Formula; Space group; Method; Volume per atom [Å^3/atom]; measured
Cs₂NO₃Br; Imm2; rev-vdW-DF2; 24.7; -
Os₄BaSi₄; I4/m; r²SCAN; 17.4; -
AlY₃Po₆; Cmc2₁; r²SCAN; 35.5; -
Ni4Al3Ge; Im-3m; r²SCAN; 11.8; -
Zr₄ScN₄; I4/m; r²SCAN; 13.4; -
GeSi3C4; Pmn21; HSE06; 10.7; -
cubic perovskite NiCaH₃; -; r²SCAN; 8.6; volume 8.96 Å³/atom (diffraction)
Ti7O9N2; C2/m; r²SCAN; 10.6; -
AlV₂Ti₂C₃ MAX phase; -; r²SCAN; 11.1; -
K2AgInP2; Ibam; r²SCAN+rVV10; 24.9; -
rock-salt LiCl; -; r²SCAN; 16.7; volume 17.00 Å³/atom (diffraction)
Cu₂Pb₅Se₆; C2/m; HSE06; 26.3; -
3R-TaS₂; -; vdW-DF3-opt2; 19.2; TaS2 (Fmm2): volume 35.06 Å³/atom (diffraction)
HgAs₂; P2₁/c; r²SCAN; 27.6; -
Al2SiO5; I41/amd; r²SCAN; 9.9; Al2SiO5 (P-1): volume 9.14 Å³/atom (diffraction)
NiAs-type VP; P6₃/mmc; r²SCAN; 14.0; volume 13.62 Å³/atom (diffraction)